According to PBE+U, CoO6Rh3 (No. 38) has an average volume per atom of 11.2 Å^3/atom. According to GGA-PBE, GeSiO4 (Cc) (-1.6% biaxial strain in the (001) plane) has an electron effective mass of 0.55 m_0. At the BLYP level, Cu3KO2 (No. 166) (under an applied pressure of 2.5 GPa) shows a directional harmonic mean hole mass ⟨1/mh*⟩⁻¹ of 3.163 m_0. According to SCAN, silicon dioxide (SiO2) (No. 141) has a calculated bandgap of 7.17 eV. Experimentally, SiO2 (phase not stated) has a band gap of 9.0 eV (indirect). According to HSE06@PBE, CdLi2O4Si (No. 12) (-2.4% (001) biaxial strain) has a calculated bandgap of 3.84 eV. According to PBE0@PBE, calcium metatantalate (CaTa2O6) (No. 136) (+2.4% (100) biaxial strain) has a calculated Eg (direct) of 4.997 eV. At the GGA-PBEsol level, O5PW (No. 62) shows an average volume per atom of 14.2 Å^3/atom. Experiment gives O5PW (Pna21) a volume of 13.67 Å³/atom (diffraction). According to r²SCAN, a 2D sheet of diphosphorus triselenide (P2Se3) has a calculated Eg (direct) of 2.285 eV. According to GGA-PBEsol, cubic hafnium dioxide (under an applied pressure of 3 GPa) has a directional harmonic mean hole mass ⟨1/mh*⟩⁻¹ of 0.707 m_0. At the MACE-MPA-0 (machine-learned potential) level, Zn3SeTe2 (P-3m1) shows an average volume per atom of 22.3 Å^3/atom. According to GGA-PBEsol, C2Na2Pd (No. 164) (-1.2% (0001) biaxial strain) has an average volume per atom of 17.5 Å^3/atom. According to RPBE+D3, Na2AgSn (P63/mmc) has a calculated bandgap of 0.00 eV.